With r²SCAN+D3(BJ), we obtain for NbSn2SSe5 (space group P3m1) (at 3 GPa) a cell volume per atom of 22.5 Å3/atom.

With r2SCAN, we obtain for HgCdSTe (space group R3m) (+2% biaxial strain in the (0001) plane) a cell volume per atom of 31.2 Å3/atom.

With SOGGA, we obtain for Tl2RuCl2Br4 (space group C2/m) (-0.75% biaxial strain in the (010) plane) a cell volume per atom of 26.2 Å3/atom.

With SevenNet-l3i5 (machine-learned potential), we obtain for monoclinic Cu₃YLa₂O₆ (space group C2/m) (-1.5% (001) biaxial strain) a cell volume per atom of 17.3 Å3/atom.

With PBEsol, we obtain for triclinic PtNi₃La₄O₁₀ (space group P-1) (remark: doubtful) a cell volume per atom of 12.5 Å3/atom.

With r2SCAN, we obtain for orthorhombic YbCs₂BrCl₃ (space group Cmme) a cell volume per atom of 36.8 Å3/atom.

Calculations on orthorhombic TaSi₃C₄ (space group Amm2) (at 12 GPa) with PBEsol yield a cell volume per atom of 10.8 Å3/atom.

With r²SCAN+SOC, we obtain for tetragonal ZnMg₃Ba₄ (space group P4/mmm) (-1.2% (001) biaxial strain) a cell volume per atom of 39.3 Å3/atom.

Calculations on monoclinic Bi₄Mg₂CaSrCs₄ (space group C2) with PBEsol yield a cell volume per atom of 41.7 Å3/atom.

With PET-OMat-S (machine-learned potential), we obtain for UPtP2 (space group P4/nmm) a cell volume per atom of 17.0 Å3/atom.

Calculations on hexagonal Al₂Ni₄ZrSc (space group P-6m2) with SevenNet-l3i5 (machine-learned potential) yield a cell volume per atom of 14.7 Å3/atom.

When SnHgCu2Se4 (I-42m) is measured, the volume is 24.25 Å³/atom (diffraction). Calculations on kesterite-type SnHgCu₂Se₄ with PET-MAD-S 1.6 (machine-learned potential) yield a cell volume per atom of 24.7 Å3/atom.

With WC, we obtain for Sr2RuAuZn6 (space group C2/m) a cell volume per atom of 21.4 Å3/atom.

Calculations on BaCoZn3 (space group Pm-3m) with SevenNet-l3i5 (machine-learned potential) yield a cell volume per atom of 21.8 Å3/atom.

Calculations on triclinic AlAgClBr₃ (space group P1) with r2SCAN yield a cell volume per atom of 31.9 Å3/atom.

With PBEsol, we obtain for tetragonal BiAu₃Se₄ (space group I-42m) a cell volume per atom of 27.0 Å3/atom.

In the lab, unstrained Mg2As2O7 (C2/m) shows a volume of 11.77 Å³/atom (diffraction). Calculations on thortveitite-type Mg2As2O7 (space group C2/m) (+2% uniaxial strain along [010]) with r²SCAN+rVV10 yield a cell volume per atom of 11.8 Å3/atom.

Calculations on orthorhombic TiZr₂HfN₄ (space group Pmm2) with MACE-MPA-0 (machine-learned potential) yield a cell volume per atom of 11.5 Å3/atom.

Calculations on tetragonal AgNi₃Ti₈ (space group P4/mmm) with r2SCAN yield a cell volume per atom of 15.1 Å3/atom.

Calculations on orthorhombic InMo₃Cr₂V₆ (space group Immm) (at 12 GPa) with r2SCAN yield a cell volume per atom of 13.3 Å3/atom.

In the lab, unstrained Cu4O3 (I41/amd) shows a volume of 12.09 Å³/atom (diffraction). Calculations on Cu4O3 (space group I41/amd) (-0.75% uniaxial strain along [100]) with MACE-MPA-0 (machine-learned potential) yield a cell volume per atom of 12.3 Å3/atom.

Calculations on TiPbSe (space group P4/nmm) with LDA yield a cell volume per atom of 20.5 Å3/atom.

Calculations on trigonal PtLaSbO₆ (space group P312) with SevenNet-0 (machine-learned potential) yield a cell volume per atom of 14.4 Å3/atom.

Calculations on orthorhombic Sc₄TeS₂ (space group Cmcm) (+0.5% (010) biaxial strain) with SevenNet-0 (machine-learned potential) yield a cell volume per atom of 20.5 Å3/atom.

With PBEsol, we obtain for rhombohedral CoFe₇ (space group R-3m) a cell volume per atom of 10.9 Å3/atom.

Calculations on rhombohedral Zr₅B₄ (space group R-3m) with GAM yield a cell volume per atom of 15.3 Å3/atom.

With PBEsol, we obtain for tetragonal Cd₂OSe (space group I-42d) (at 4 GPa) a cell volume per atom of 20.4 Å3/atom.

Calculations on rhombohedral BiScPb₂O₆ (space group R-3) (uniaxial [0001] strain of -0.75%) with r2SCAN yield a cell volume per atom of 14.1 Å3/atom.

Calculations on YScCSe (space group P63mc) with PBEsol yield a cell volume per atom of 17.7 Å3/atom.

With MACE-MPA-0 (machine-learned potential), we obtain for B2 InLa a cell volume per atom of 30.9 Å3/atom.

Calculations on tetragonal Zn₂Ca₂Sr₃Ba₅ (space group I4mm) (ordered, space group I4mm, 47% unlike pairs) with PET-OMat-S (machine-learned potential) yield a cell volume per atom of 48.0 Å3/atom.

With rVV10, we obtain for orthorhombic C₂N₂Te₃ (space group Pnma) a cell volume per atom of 25.5 Å3/atom.